Simulation summary

formula	space group	system	functional	remark	result	measured
Ta₃Al₂C	P4₁32, no. 213	S interstitial (Sᵢ)	r²SCAN	-	difference in total cell magnetic moment (with minus without one interstitial S atom) 0.00 μB	-
pyrochlore Bi2Sn2O7	Fd-3m	-	HSE06	-	calculated band gap 3.83 eV	Bi2Sn2O7 (phase not stated): optical gap 2.79 eV (powder, direct-transition Tauc plot, UV-vis diffuse reflectance)
Ga₂SnTe	I-42d, no. 122	-	r²SCAN	-	mass density 5.34 g/cc; formation energy with respect to competing phases 36 meV/atom; cohesive energy 2.98 eV atom⁻¹	-
HfNbGe	Pnma, no. 62	-	r²SCAN	-	magnetic moment per atom 0.00 μ_B/atom	-
Ta₈Nb₃W₂ (021)	P-1, no. 2	slab: large	RPBE	-	O adsorption energy (RPBE) -2.287 eV	-
Ho2NiAs2	P63/mmc	-	RPBE	−2.34 eV and −2.54 eV on other faces	O adsorption energy (RPBE) -1.56 eV	-
Zr₄InC₂	Cmcm, no. 63	-	r²SCAN	-	elongation ratio of the Wulff shape 1.01; flatness of the Wulff construction 1.009; percentage area of the main crystallographic form in the equilibrium habit 42 %; area-weighted mean surface energy from the Wulff construction 1.75 J m-2; 5 nm particle formation energy -0.457 eV atom⁻¹; sphericity Ψ of the equilibrium particle shape 0.91	-
CaMnC	P4/nmm, no. 129	-	r²SCAN	-	mass density 3.62 g/cc; formation energy with respect to competing phases 54 meV/atom; cohesive energy 4.41 eV atom⁻¹; density of states at the Fermi energy 0.24 per eV per atom	-
CsCl-type RhIn	Pm-3m	(110) surface	RPBE	-	H adsorption energy (RPBE) -0.23 eV; energy of adsorption of OH (GGA-RPBE) 0.43 eV; H adsorption energy minus OH adsorption energy (RPBE) -0.66 eV	-
LaAg2Al2	P4/nmm	(103) surface	r²SCAN	-	work function 3.78 eV	-
TaNi₉Sb₂	P4/mmm, no. 123	-	r²SCAN	-	bulk modulus 198 GPa	-
InGaBi₂	I-42d, no. 122	-	r²SCAN	-	rigidity modulus 20 GPa; tensile modulus 52 GPa	-
TlSnPS₄	Pna2₁, no. 33	-	HSEsol	-	calculated E_g (direct) 2.22 eV; calculated E_gap with SO coupling 2.06 eV; mass density 4.66 g/cc; formation energy with respect to competing phases -4 meV/atom	TlSnPS4 (orthorhombic): density 4.61 g/cm³ (X-ray density)
cubic quadruple perovskite SrMn₇O₁₂	-	neutral O vacancy (V_O), oxygen-rich environment	r²SCAN	-	ΔE_f 3.84 eV	-
Ba₈Ca₈La₈Bi₇SbO₄₈	C2/m, no. 12	-	r2SCANh	-	magnetic moment per atom 0.00 μ_B/atom	-
CdAlSbS	I212121	(102) surface, slab: large	the study of adsorption in HSE06+D4 (starting from r2SCAN's structures)	-	ΔE_ads of H (HSE06-D4) 0.19 eV	-
Co₃P	I-4, no. 82	-	r²SCAN	-	maximum local magnetic moment 1.81 μB; J_s 1.03 T; modulus of the electron spin polarization P(E_F) 51 %; FM stabilisation energy against the most favourable competing order 49 meV per magnetic atom	-
Sr₂Pt₄In₃	Cmce, no. 64	-	r²SCAN	-	mass density 11.10 g/cc; formation energy with respect to competing phases 30 meV/atom; cohesive energy 4.52 eV atom⁻¹; density of states at the Fermi energy 0.38 per eV per atom	-
BaInSb	P3m1, no. 156	-	r2SCAN+rVV10	-	magnetic moment per atom 0.00 μ_B/atom	-
GeF₂	P2₁2₁2₁, no. 19	-	r2SCAN+rVV10	-	enthalpy of formation -2.20 eV atom⁻¹	formation enthalpy -157.3 kcal/mol (single crystal, 298 K, fluorine bomb calorimetry)
NaYI₄	P2/m, no. 10	-	r²SCAN	-	bulk modulus 8 GPa	-
Sm₅Ir₃ (301)	P4/ncc, no. 130	-	r²SCAN	perhaps lowered by a distortion	surface energy γ 1.16 J m-2	-
Sc₆Cu₅Ge	Immm, no. 71	-	r²SCAN	-	V/N 17.2 Å3/atom	-
ScInTe2	R-3m	-	r2SCAN+rVV10	-	lowest antisite pair formation energy 1.57 eV	-
Ca2SiS4	Pnma	-	r2SCAN+rVV10	-	V/N 24.3 Å3/atom	-
CoIn₁₁W₁₂O₄₈	Cmmm, no. 65	-	r2SCAN+U	-	enthalpy of formation -2.05 eV atom⁻¹	-
Tb(SeO₃)F (100)	P2₁/m, no. 11	-	r²SCAN	-	surface energy γ 0.52 J m-2	-
Zr₆Pd₇Al₁₆ (211)	Fm-3m, no. 225	-	r2SCAN+rVV10	-	surface energy γ 2.07 J m-2	-
Sr₈Al₁₁NbO₂₄Se₂	P-4, no. 81	-	r²SCAN	-	magnetic moment per atom 0.00 μ_B/atom	-
Th₅Pb₃Ge	P6₃/mcm, no. 193	-	r²SCAN	-	mass density 11.44 g/cc; formation energy with respect to competing phases -44 meV/atom; cohesive energy 5.30 eV atom⁻¹; density of states at the Fermi energy 0.72 per eV per atom	-
zircon-type TaBO₄	-	-	r²SCAN	-	depth of the hole polaron level 1.01 eV; E_ST (hole) 0.09 eV; depth of the small hole polaron state localised on oxygen 1.01 eV	-
2H-MoTe₂ (0001)	P6₃/mmc, no. 194	-	band alignment in G0W0 (on r2SCAN's bands)	-	E_vac − E_VBM at the G0W0 level 5.32 eV; G0W0 electron affinity of the most stable surface 4.26 eV	ionisation energy 4.9 eV ((0001) face, photoemission); MoTe2 (P63/mmc): electron affinity 4.14 eV (film, 5.6 nm, UPS valence edge combined with the Tauc gap)